Calculated properties

compound  symmetry  system  method  remark  result  lab value
CuC4N2H4Cl2  C2/m  sheet, 3 layers  rVV10  doubtful  electron band mass 7.10 m0  -
PtCu6(101) slab  #139  8.0 Å film  HISS  -  theoretical bandgap 0.0 eV  -
Mg3Pb4S7  #166  neutral vacancy on the sulfur sublattice (site 2 of 4), 42-atom cell  r2SCAN  -  average outward breathing displacement of the defect's nearest neighbours -0.106 angstrom; displacement d_max of the most displaced host atom 0.112 angstrom  -
B20 MnSi  #198  -  r2SCAN  -  average DOS within approximately ±0.2 eV of the Fermi level 0.430 states/eV per atom; electron spin polarization in an energy window around EF 6.83 %; largest single-site spin moment (m_max) 2.146 μB  ordered moment = 0.4 μB (cubic B20, for Mn, 0 K)
SnGeSi4N8  #82  neutral germanium self-interstitial, 28-atom cell, from the pure elements  PBEsol  -  E_form 6.5 eV  -
AuCu4(110) slab  #139  5.8 Å film  PBEsol  -  work function φ 4.9 eV  -
Ti3NTe  Cmcm  Zr substituting for Ti (site 2 of 2), 1 in 18  optB88-vdW  doubtful: it includes the strain energy of another functional's geometry  substitution energy 0.0 eV  -
W3S4Te2  #8  -  HSE12  -  theoretical largest energy gap near the Fermi level 1.457 eV; theoretical gap between the highest occupied and lowest unoccupied levels 1.457 eV  -
CrMnSe4  #10  -  optPBE-vdW  -  cell volume per atom 21 Å^3/atom  -
TaNb2WS8  #25  antimony atom occupying a sulfur lattice site (next to 1 Nb and 2 Ta), 1 in 16  r2SCAN+rVV10  -  a 3.278 angstrom; unit-cell edge length b 12.66 angstrom; lattice constant c 5.676 angstrom; ⟨d⟩ from the doped site to its 3 NNs 2.942 angstrom; ΔV_atom/V_atom 1.523 %  -
Sc5Fe(100) slab  #12  5.1 Å film  HSE06  -  average DOS within approximately ±0.2 eV of the Fermi level 0.970 states/eV per atom  -
Pd3Ni3In14  #160  platinum atom occupying a nickel lattice site, 1 in 6  PBEsol  -  substitution energy -0.9 eV  -